We ran r2SCAN+rVV10+SOC on neutral aluminum on the titanium site (AlTi) (next to 3 Al, 3 Ni, 5 Ru and 3 Ti) in trigonal AlNiRu2Ti2 (P3m1) (cell size N_atoms = 36) and found that its density of electronic states g(E) within roughly 0.4 eV on either side of the Fermi level is 0.646 states/eV per atom.

When a neutral hafnium-site vacancy (VHf) in monoclinic ZrHfY2N4 (P2/m) (cell size N_atoms = 64) is calculated with DFT (PBEsol) (remark: doubtful), the density of electronic states g(E) within roughly 0.4 eV on either side of the Fermi level is 0.157 states/eV per atom.

When P substituting for As in HfRhAs (Pnma) (1 in 8) is calculated with r2SCAN meta-GGA, the a is 6.563 angstrom, the b-axis lattice constant is 3.883 angstrom, the c-axis lattice parameter is 7.547 angstrom, the doped-site bond distance d_avg, averaged over the 9 nearest neighbours is 2.597 angstrom and the relative variation of the volume per atom is -0.903 %.

When a neutral nitrogen-site vacancy (VN) (next to 3 Hf, 1 Sc and 2 Zr) in monoclinic ZrHf2ScN4 (P2/m) (32-atom simulation cell, with respect to the elemental phases) is calculated with PET-MAD-S 1.6 (machine-learned potential), the formation enthalpy is 3.7 eV.

When orthorhombic rubidium copper trifluoride (RbCuF3) (Cmmm) is calculated with OFR2, the density of electronic states g(E) within roughly 0.4 eV on either side of the Fermi level is 0.283 states/eV per atom.

We ran PBE0 on rhombohedral cesium hexachloroniobate(V) (CsNbCl6) (R-3m) and found that its computed largest gap near EF is 3.921 eV and its computed highest occupied to lowest unoccupied eigenvalue gap is 3.921 eV.

We ran HSE12 on a 2D sheet of monoclinic AlB3N2P2 (Cm) (thickness 1 layer) (remark: doubtful) and found that its ionization potential (IP) is 6.2 eV.

When HfZrTi2As2 (Cmcm) is calculated with r2SCAN+SOC, the mean atomic volume is 17 Å3/atom.

We ran HSE06 hybrid DFT on monoclinic Cr5Sc (C2/m) and found that its mean atomic volume is 13 Å3/atom.

When tetragonal silver zinc tin sulfide (Ag2ZnSnS4) (I-42m) is calculated with r2SCANh, the computed largest gap near EF is 1.341 eV and the computed highest occupied to lowest unoccupied eigenvalue gap is 1.341 eV.

We ran BEEF-vdW on a neutral Ta vacancy (6-fold site) in Ta5MoN6 (P31m) (36-atom cell, from the pure elements) (remark: doubtful: it includes the strain energy of another functional's geometry) and found that its formation enthalpy is 1.4 eV.

When Ga substituting for Pt in PtCu3 (P63/mmc) (16.7% Ga) is calculated with r2SCAN meta-GGA, the density of electronic states g(E) within roughly 0.4 eV on either side of the Fermi level is 0.300 states/eV per atom.

When tetragonal AuTa3 (P4/mmm) is calculated with PET-MAD-S 1.6 (machine-learned potential), the mean atomic volume is 18 Å3/atom. Experiment gives AuTa3 (Pm-3n) a volume of 17.78 Å³/atom (diffraction).

When tetragonal AuIr3Ca2Ge4 (P-4m2) is calculated with r2SCAN meta-GGA, the density of electronic states g(E) within roughly 0.4 eV on either side of the Fermi level is 0.528 states/eV per atom.

When YBCO-124 (Ba2YCu4O8) is calculated with AM05, the density of electronic states g(E) within roughly 0.4 eV on either side of the Fermi level is 0.294 states/eV per atom.

When an arsenic atom occupying a bismuth lattice site (AsBi) (site 3 of 3) in triclinic BiTeO4 (P1) (1-in-8 replacement) is calculated with DFT (PBEsol) (remark: doubtful: the cell isn't fully relaxed), the substitution energy is 0.5 eV.